DFT results

With DFT (PBEsol), we obtain for V8Cr (I4/mmm) a computed energy gap of 0.0 eV.
Calculations on trigonal ordered Ge₀.₅Si₄.₅C (P3m1) with rev-vdW-DF2 yield a computed energy gap of 0.0 eV.
With SCAN+rVV10, we obtain for tetragonal NpCuPO (P4/nmm) (+2.4% [001] uniaxial strain) a computed energy gap of 0.0 eV.
With DFT-LDA, we obtain for triclinic H₃CdSBr₃ (P1) (at the lattice parameters of H₃CdSI₃) a computed energy gap of 2.4 eV.
With WC, we obtain for monoclinic Ca₈Ni₃Pt (Pm) (-2.4% [001] uniaxial strain) a computed energy gap of 0.0 eV.
Calculations on C8H6Se2 (P21/c) (at 3 GPa) with HSE06+D3 yield a computed energy gap of 3.0 eV.
With HSEsol, we obtain for orthorhombic ZnRhSi₂ (Pmmn) a computed energy gap of 0.0 eV.
With HSE06 hybrid DFT, we obtain for orthorhombic PbGe₂Si₅ (Pmm2) (-1.2% [001] uniaxial strain) a computed energy gap of 0.6 eV.
Calculations on BaRhO6Br (P312) (on the lattice of BaRhO6I) with AM05 yield a computed energy gap of 0.5 eV.
Calculations on tetragonal BaHfPb₂O₆ (P4mm) with optPBE-vdW yield a computed energy gap of 0.3 eV.
Calculations on Hf2GaN (R-3m) with HSE06 hybrid DFT yield a computed energy gap of 0.0 eV.
With HSE06 hybrid DFT, we obtain for tetragonal WRhNi₂ (I4/mmm) (-1.5% equibiaxial strain in (100), other strain components zero) a computed energy gap of 0.0 eV.
With DFT-LDA, we obtain for monoclinic In₃AlN₃As (Pm) (+2.4% equibiaxial strain in (100), other strain components zero) a computed energy gap of 0.0 eV.
Calculations on trigonal Sc₂CuIn₃ (P3m1) with AM05 yield a computed energy gap of 0.0 eV.
With DFT (PBEsol), we obtain for monoclinic Pb₄CdTe₅ (C2/m) (P = 1.5 GPa) (remark: doubtful: the gap is so narrow that the bands may be crossed or inverted) a computed energy gap of 0.1 eV.
With HSE06 hybrid DFT, we obtain for triclinic Cu₂B₂SSe₃ (P1) a computed energy gap of 2.4 eV.
Calculations on hexagonal Ta₂WPtSe₈ (P6̄m2) with HSE06+D3(BJ) yield a computed energy gap of 0.0 eV.
Calculations on trigonal Ba₃Mg₂Cu₂As₄ (P3̄m1) with HSE06 hybrid DFT yield a computed energy gap of 0.9 eV.
With optB88-vdW, we obtain for C7H5Br2NO2 (P-1) (-3% uniaxial strain along [001], other dimensions held) a computed energy gap of 2.7 eV.
Calculations on rhombohedral AsTe₂ (R3̄m) (at the lattice parameters of AsSe₂) with HSE06+D3(BJ) yield a computed energy gap of 0.0 eV.
With r2SCAN meta-GGA, we obtain for tetragonal PdTa₂O₆ (P4₂/mnm) (remark: doubtful: a missing or small moment may come from starting with too little spin, or none) a computed energy gap of 0.0 eV.
In experiments on TiO2 (anatase, I41/amd) at ambient pressure, the band gap is 3.2 eV (bulk). Calculations on hexagonal titanium dioxide (TiO₂) (P6₃/mmc) (P = 4 GPa) with r2SCANh yield a computed energy gap of 4.8 eV.
Experimentally, unstrained Al2O3 (θ, C2/m) has a band gap of 7.4 eV. With HSE06 hybrid DFT, we obtain for theta-alumina (C2/m) (+2.4% [100] uniaxial strain) a computed energy gap of 6.5 eV.
Calculations on orthorhombic MgZn₄S₄Se (Imm2) with HSE06 hybrid DFT yield a computed energy gap of 3.2 eV.
Measurements on Hf3N4 (I-43d) find a band gap of 1.8 eV (at an unstated temperature, by x-ray absorption and emission). With HISS, we obtain for cubic hafnium(IV) nitride a computed energy gap of 2.4 eV.
With BLYP, we obtain for Zr3Ti3GaBi2 (P-62m) (+0.8% biaxial strain in the (0001) plane) a computed energy gap of 0.0 eV.
Calculations on monoclinic Ta₃Si₄Ge₂ (C2) with HSE06 hybrid DFT yield a computed energy gap of 0.0 eV.
With HSE06 hybrid DFT, we obtain for tetragonal Ta₄CrW₃N₄ (I4mm) ((001) in-plane biaxial strain of +1.5%) a computed energy gap of 0.0 eV.
Calculations on imiterite (Ag₂HgS₂) with r2SCANh yield a computed energy gap of 1.4 eV.
Calculations on rhombohedral NiCdF₆ (R3̄) (-1% [0001] uniaxial strain) with mBJ yield a computed energy gap of 3.6 eV.
With revPBE0, we obtain for In2Al4As3P3 (P3m1) (+0.75% biaxial strain in the (0001) plane) a computed energy gap of 2.3 eV.
Calculations on rhombohedral Mg₄RhPd₂Ag (R3̄m) ((112̄0) in-plane biaxial strain of -1.5%) with DFT-LDA yield a computed energy gap of 0.0 eV.